First-principles data

Measurements on La (P63/mmc) find a volume of 37.42 Å³/atom (diffraction). With DFT-PBEsol, we obtain for dhcp lanthanum [P6$_{3}$/mmc] a cell volume per atom of 34.2 Å³ per atom. With DFT-PBE, we obtain for Sc2In2BN5 [Cm] an electron effective mass of 0.25 mₑ. With MACE-MPA-0 (machine-learned potential), we obtain for W$_{2}$MoCrC$_{4}$ [Pmm2] (biaxial ε$_{∥}$ = -0.5%, (001) plane) a cell volume per atom of 9.8 Å³ per atom. With DFT (LDA), we obtain for GaAlP$_{2}$ [R3m] (biaxial ε$_{∥}$ = +1.2%, (0001) plane) a cell volume per atom of 20.2 Å³ per atom. In the lab, Co (cubic close-packed (fcc), nanocrystalline, Fm-3m) shows an ordered moment of 1.8 μB (film, 21.6 nm, for Co, 300 K, SQUID magnetometry). With DFT-PBEsol, we obtain for face-centered cubic cobalt a DOS within ~0.2 eV of E$_{F}$ of 1.187 states/eV per atom, an average band velocity magnitude at E$_{F}$ of 3.687 10⁵ m/s, a spin polarization near E$_{F}$ of -73.42 % and a highest spin magnetic moment among all atomic sites of 1.685 μB. With GW (G0W0@PBE), we obtain for WMoTe$_{4}$ [P$\bar{6}$m2] a calculated min. direct gap of 1.197 eV. With DFT-r2SCAN, we obtain for CuGaW2O8 [P2] (-3.6% uniaxial strain along [001]) (remark: doubtful) an E(ε) − E(0) of 10.16 meV atom⁻¹. Calculations on Pt6GaPb [P4/mmm] with DFT-r2SCAN yield a crystal density of 18.65 g/cm3, an average nearest-neighbor distance of 2.761 Å, an a-axis lattice constant of 4.007 Å, a cell length c of 8.024 Å and a mean distance between the lead site and the 12 closest atoms of 2.903 Å. With r²SCAN+SOC, we obtain for a sheet of MoReS4 (+2% biaxial strain in its plane) a DOS within ~0.2 eV of E$_{F}$ of 0.443 states/eV per atom. Calculations on Mg$_{4}$CdO$_{5}$ [I4/m] with DFT-r2SCAN (remark: doubtful) yield a hole effective mass m$_{h}$* harmonically averaged over directions of 1.573 mₑ. Calculations on Ba$_{3}$ZrTi$_{2}$O$_{9}$ [Pmm2] with DFT-PBE (remark: doubtful) yield a hole effective mass m$_{h}$* harmonically averaged over directions of 1.321 mₑ. Measurements on unstrained AuSn2 (Pbca) find a volume of 23.88 Å³/atom (diffraction). Calculations on epsilon-AuSn$_{2}$ (biaxial ε$_{∥}$ = -1.5%, (001) plane) with DFT-PBE yield a cell volume per atom of 25.2 Å³ per atom. Calculations on SnSiO$_{4}$ [P321] with rigid-ion Morse (force field) yield a lowest zone-center optical phonon frequency (negative if imaginary) of -49.28 cm-1. Calculations on Al$_{3}$N$_{2}$P [P3m1] with DFT (LDA) (remark: doubtful: it includes the strain energy of another functional's geometry) yield an E$_{f}$ of -1.04 eV per atom. With WC, we obtain for Ni₂AsBr [#187] (under 10 GPa) a cell volume per atom of 14.4 Å³ per atom. With r²SCAN+rVV10, we obtain for a two-dimensional (2D) nanosheet of WCrO$_{6}$ (in the WMoO$_{6}$ lattice) (remark: doubtful) a valence band maximum below the vacuum level of 9.27 eV. With DFT-PBE, we obtain for Ni$_{4}$GeSi$_{3}$ [Pm] (biaxial ε$_{∥}$ = -1.6%, (001) plane) an a-axis lattice constant of 5.166 Å, a b-axis lattice constant of 3.321 Å, a cell length c of 5.791 Å, a crystal density of 6.547 g/cm3, an average nearest-neighbor distance of 2.293 Å and a minimum first-shell coordination distance d$_{min}$ of Si of 2.272 Å. Calculations on Cd$_{4}$HgS$_{2}$Te$_{3}$ [Cm] with PBE+D3(BJ) (remark: doubtful: it includes the strain energy of another functional's geometry) yield an E$_{f}$ of -0.39 eV per atom. Calculations on CO2 [P6222] with DFT-HSE06 yield a calculated band gap of 8.28 eV. Calculations on Ag$_{2}$ZnSiSe$_{4}$ [I$\bar{4}$] (uniaxially strained by +2% along [100]) with DFT-PBE yield a cell volume per atom of 25.0 Å³ per atom. In experiments on CdSnAs2 (I-42d), the Young's modulus is 75.3 GPa and the transverse speed of sound is 2.06 km/s. With DFT-PBEsol, we obtain for cadmium tin arsenide (CdSnAs$_{2}$) [P$\bar{4}$m2] a G$_{VRH}$ of 21.64 GPa, an isotropic Young's modulus in the Voigt–Reuss–Hill (VRH) scheme of 57.40 GPa, a ΔE (vs. I$\bar{4}$2d phase) of 24.64 meV atom⁻¹, a Poisson's ratio from the Hill-averaged bulk and shear moduli of 0.326, a longitudinal acoustic velocity (polycrystalline average) of 3.855 km s⁻¹ and a polycrystalline transverse sound velocity of 1.959 km s⁻¹. With DFT-HSE06, we obtain for Hf$_{2}$TiSiO$_{8}$ [I$\bar{4}$m2] a calculated min. direct gap of 5.551 eV. Calculations on CdZn$_{3}$S$_{2}$Te$_{2}$ [Cmm2] (uniaxially strained by +1.5% along [001]) with DFT-PBEsol yield a hole effective mass m$_{h}$* harmonically averaged over directions of 0.210 mₑ, an E(ε) − E(0) of 0.621 meV atom⁻¹ and a stress along the uniaxial loading direction (positive for tension) of 0.674 GPa. Experiment gives unstrained NiFe (P4/mmm) a volume of 11.49 Å³/atom (diffraction). With DFT-PBE, we obtain for NiFe [P4mm] (biaxial ε$_{∥}$ = -0.5%, (001) plane) a cell volume per atom of 11.3 Å³ per atom. Calculations on Cs$_{2}$CuLaCl$_{6}$ [Fm$\bar{3}$m] (at 2 GPa) with DFT-r2SCAN yield a calculated min. direct gap of 2.751 eV. As measured, CrTe (P63/mmc) has a volume of 21.31 Å³/atom (diffraction). With vdW-DF-C09, we obtain for NiAs-type chromium monotelluride a cell volume per atom of 22.3 Å³ per atom. With PET-OMAD-S (machine-learned potential), we obtain for In4AsPSb2 [Pm] (-2% uniaxial strain along [100]) a cell volume per atom of 30.3 Å³ per atom. With DFT-PBE, we obtain for HgGeO₃ [R32] (remark: doubtful) a DOS within ~0.2 eV of E$_{F}$ of 0.046 states/eV per atom. With EAM (force field), we obtain for δ-Al3Pd2 [P-3m1] a cell volume per atom of 17.7 Å³ per atom. As measured, unstrained LuRu3B2 (P6/mmm) has a band gap of 0 eV (a metal, no gap). Calculations on LuRu$_{3}$B$_{2}$ [P6/mmm] (biaxial ε$_{∥}$ = +1.5%, (0001) plane) with rSCAN yield a calculated band gap of 0.00 eV. Calculations on InAlSb2 [P-4m2] with DFT-PBEsol yield a cell volume per atom of 31.8 Å³ per atom. Calculations on Rb$_{2}$PtS$_{2}$ [Immm] (biaxial ε$_{∥}$ = +3%, (001) plane) with DFT-PBE yield a calculated min. direct gap of 1.561 eV.